With r²SCAN, we obtain for trigonal BaCu2GeSe4 (P3121) a volume of 25.0 Å³ per atom.
Calculations on tetragonal BaTaO2N (P4/mmm) with r²SCAN yield a volume of 13.8 Å³ per atom.
Calculations on monoclinic Cu2CdSnTe2S2 (C2) with r²SCAN yield a volume of 25.4 Å³ per atom.
With r²SCAN, we obtain for rhombohedral IrPt (R-3m) a volume of 14.7 Å³ per atom.
Calculations on triclinic Ca4HfN4 (P-1) with r²SCAN yield a volume of 16.8 Å³ per atom.
With r²SCAN, we obtain for Y16BiHf15O56 (R-3m) a volume of 13.1 Å³ per atom.
With r2SCAN+U, we obtain for rhombohedral Mo31SbO48 (R3) a volume of 12.1 Å³ per atom.
Calculations on Sr2Cu2CoO2Se2 (I4/mmm) with r2SCAN+rVV10 yield a volume of 16.3 Å³ per atom. In experiments on it, the volume is 16.72 Å³/atom (298 K, diffraction).
Calculations on rhombohedral CaSb2Te4 (R-3m) with r2SCAN+rVV10 yield a volume of 32.9 Å³ per atom.
With r2SCAN+rVV10, we obtain for orthorhombic SbSeI (Pnma) a volume of 32.0 Å³ per atom. Experiment gives it a volume of 31.15 Å³/atom (diffraction).
With r2SCAN+U, we obtain for triclinic Sr8Y3BiCu8Nb4O32 (P1) a volume of 12.4 Å³ per atom.
With r²SCAN, we obtain for rhombohedral NaBa3PdO6 (R-3c) a volume of 15.9 Å³ per atom.